{"compound": "Ba2HfRuO6", "space_group": "Fm-3m", "method": "MACE-MPA-0 (machine-learned potential)", "longitudinal sound speed in the polycrystalline material [km s⁻¹]": 6.045, "isotropic aggregate VS [km s⁻¹]": 3.329, "Debye temperature derived from elastic moduli [K]": 457.3}
{"compound": "Al2Ga4P3As3", "space_group": "Pm", "method": "DFT-PBEsol", "longitudinal sound speed in the polycrystalline material [km s⁻¹]": 5.749, "isotropic aggregate VS [km s⁻¹]": 3.306, "Debye temperature derived from elastic moduli [K]": 393.5}
{"compound": "ZnMg3Se4", "space_group": "Pm-3m", "method": "DFT-PBE", "longitudinal sound speed in the polycrystalline material [km s⁻¹]": 5.016, "isotropic aggregate VS [km s⁻¹]": 2.926, "Debye temperature derived from elastic moduli [K]": 353.0}
{"compound": "LaPb3", "space_group": "Pm-3m", "method": "MACE-MPA-0 (machine-learned potential)", "longitudinal sound speed in the polycrystalline material [km s⁻¹]": 2.708, "isotropic aggregate VS [km s⁻¹]": 1.373, "Debye temperature derived from elastic moduli [K]": 146.7}
{"compound": "PaSmBa2O6", "space_group": "Fm-3m", "method": "MACE-MPA-0 (machine-learned potential)", "longitudinal sound speed in the polycrystalline material [km s⁻¹]": 5.304, "isotropic aggregate VS [km s⁻¹]": 2.893, "Debye temperature derived from elastic moduli [K]": 366.1}
{"compound": "AuInAl", "space_group": "F-43m", "method": "SevenNet-0 (machine-learned potential)", "longitudinal sound speed in the polycrystalline material [km s⁻¹]": 3.209, "isotropic aggregate VS [km s⁻¹]": 1.033, "Debye temperature derived from elastic moduli [K]": 125.4}
{"compound": "Te", "space_group": "Pm-3m", "expt.": "Te (P3121): Debye temperature = 153 K (low-temperature value); Te (P3221): transverse speed of sound = 1.41 km/s (polycrystal, 98% dense, ultrasonic pulse-echo); Te (hexagonal, P3121): longitudinal speed of sound = 2610 m/s (293 K)", "method": "SevenNet-l3i5 (machine-learned potential)", "longitudinal sound speed in the polycrystalline material [km s⁻¹]": 2.937, "isotropic aggregate VS [km s⁻¹]": 1.047, "Debye temperature derived from elastic moduli [K]": 110.8}
{"compound": "Si8CGe7", "space_group": "C2", "method": "GFN1-xTB (tight binding)", "longitudinal sound speed in the polycrystalline material [km s⁻¹]": 6.356, "isotropic aggregate VS [km s⁻¹]": 3.487, "Debye temperature derived from elastic moduli [K]": 418.7}